First-principles data

tetragonal ScAlN2 (110) (P4/mmm) (8.5 Å thick) was studied in WC (remark: doubtful: it includes the strain energy of another functional's geometry), where its surface energy equals 1.09 J/m².

A neutral C vacancy in 3C-SiC (F-43m) (54-atom cell) was studied in LDA, where its mean outward shift of the defect site's first shell of neighbours equals 0.024 Å and its largest shift of a host atom equals 0.024 Å.

cubic Li2AgSn (110) (Fm-3m) (4.5 Å thick) was studied in LDA (remark: doubtful), where its density of states within about 0.2 eV of the Fermi level equals 0.420 states/eV per atom.

B1 ScN was studied in r2SCAN, where its density of states within about 0.4 eV of the Fermi level equals 0.016 states/eV per atom.

Within r²SCAN+rVV10, a neutral Zr-on-Hf antisite (site 2 of 2) in Hf3ZrO8 (P-4m2) (48-atom cell, from the pure elements) is found to have a formation energy of 0.11 eV.

Within PW91, orthorhombic Al2Cu (001) (Immm) (16.6 Å thick) is found to have a density of states within about 0.2 eV of the Fermi level of 0.325 states/eV per atom.

Within rev-vdW-DF2, an isolated sheet of orthorhombic Cr3CoS4Br4 (Amm2) (number of layers: 1) is found to have a mean distance to the nearest neighbour of 2.368 Å, a height between the outermost atoms of 5.605 Å, a lattice constant a of 4.631 Å and a lattice constant b of 6.936 Å.

Within LDA, beta-Mn2V2O7 (010) (12.8 Å thick) is found to have a work function of 5.03 eV.

Within LDA, orthorhombic Zn6Te2S3Se (Pmm2) is found to have a volume of 21.9 Å³ per atom.

Within PBE, orthorhombic ZnSiN2 (010) (15.8 Å thick) is found to have an electron affinity of 3.55 eV.

Within r2SCAN, the (11-20) surface of SbAs (R3m) (10.1 Å film) is found to have an ionization potential of 4.82 eV.

A neutral Ge vacancy (6-fold site) in Sn3Ge3N8 (R-3m) (28-atom cell, from the pure elements) was studied in MACE-MPA-0+D3(BJ) (machine-learned potential), where its formation energy equals 5.50 eV.

zinc-blende SnC (110) (9.0 Å thick hydrogen-passivated film) was studied in LDA, where its calculated smallest direct gap equals 1.706 eV.

Within rev-vdW-DF2, a (110) film of Rh (about 8 Å thick, with Fe for the outermost Rh) is found to have a density of states within about 0.2 eV of the Fermi level of 1.343 states/eV per atom, a spin polarisation near the Fermi level of -13.32 % and a largest spin moment on one atom of 2.998 μB.

Within PBE, hexagonal W2AlN (10-10) (P63/mmc) (12.3 Å thick) is found to have a work function of 4.42 eV.

cubic FeMn (110) (Pm-3m) (5.9 Å thick) was studied in WC, where its spin polarisation near the Fermi level equals -4.07 % and its largest spin moment on one atom equals 3.146 μB.

Föppl-structure LiO was studied in PBE, where its volume equals 8.3 Å³ per atom. As measured, it has a volume of 8.37 Å³/atom (diffraction).

cubic CoFe (110) (Pm-3m) (3.9 Å thick) was studied in LDA, where its net magnetic moment equals 2.13 μB per atom.

Within HSE06@PBE, MoSeTe (P-3m1) is found to have a calculated band gap of 0.90 eV.

Within r2SCAN, an isolated sheet of rhombohedral PdPtSTe (R3m) (2-layer) is found to have a calculated band gap of 0.00 eV.

The (110) surface of WP (I41md) (4.5 Å film) was studied in PBEsol, where its mean distance to the nearest neighbour equals 2.417 Å, its distance between the film's outermost nuclei equals 3.674 Å and its shortest distance between two atoms equals 2.374 Å.

O substituting for N (next to 1 In and 5 Sc) in Sc4InN5 (C2/m) (1 in 15) was studied in PBE, where its lattice constant a equals 10.65 Å, its lattice constant b equals 3.223 Å, its lattice constant c equals 7.881 Å, its mean distance from the doped site to its 6 nearest neighbours equals 2.328 Å and its change in volume per atom equals -0.146 %.

A neutral Ge-on-Si antisite (site 2 of 2) in Pt8GeSi3 (C2/m) (24-atom cell, from the pure elements) was studied in PBEsol, where its formation energy equals 1.06 eV.

Within PBEsol, corundum-type Ti2O3 (0001) (9.3 Å thick) is found to have a density of states within about 0.2 eV of the Fermi level of 1.007 states/eV per atom.

tetragonal IrCuAl4 (I422) was studied in PBE, where its lattice constant a equals 6.075 Å, its lattice constant c equals 5.008 Å, its density equals 6.536 g/cm³, its mean distance to the nearest neighbour equals 2.569 Å and its shortest distance between two atoms equals 2.504 Å.

Sb substituting for Sn in SnGe (R-3m) (1 in 14) was studied in PBE (remark: doubtful: it includes the strain energy of another functional's geometry), where its substitution energy equals 0.06 eV.

Within PBEsol, monoclinic Fe6CoNiB8 (Pm) is found to have a density of 7.269 g/cm³, a mean distance to the nearest neighbour of 1.949 Å, a lattice constant a of 3.940 Å, a lattice constant b of 2.952 Å, a lattice constant c of 10.59 Å and a β of the conventional cell of 90.45 °.

Within PBEsol, Sr4SeS3 (Pm-3m) is found to have a static dielectric constant of 11.8.

Within PBE, orthorhombic Si2CN4 (100) (Aea2) (11.1 Å thick) is found to have a mean distance to the nearest neighbour of 1.487 Å, a distance between the film's outermost nuclei of 9.560 Å and a shortest distance between two atoms of 1.201 Å.

Substitutional chlorine on the sulfur site (Cl_S) in sulvanite-type Cu3NbS4 (doped with 12.5% chlorine) was studied in HSE06+D3(BJ), where its calculated widest gap near the Fermi level equals 1.538 eV and its calculated gap between filled and empty levels equals 0.000 eV.

Within BLYP, orthorhombic BaPbZr2O6 (Pmm2) is found to have a bulk modulus of 112 GPa.

orthorhombic CdZnF4 (100) (Cmmm) (13.9 Å thick) was studied in PBEsol, where its surface energy equals 0.52 J/m².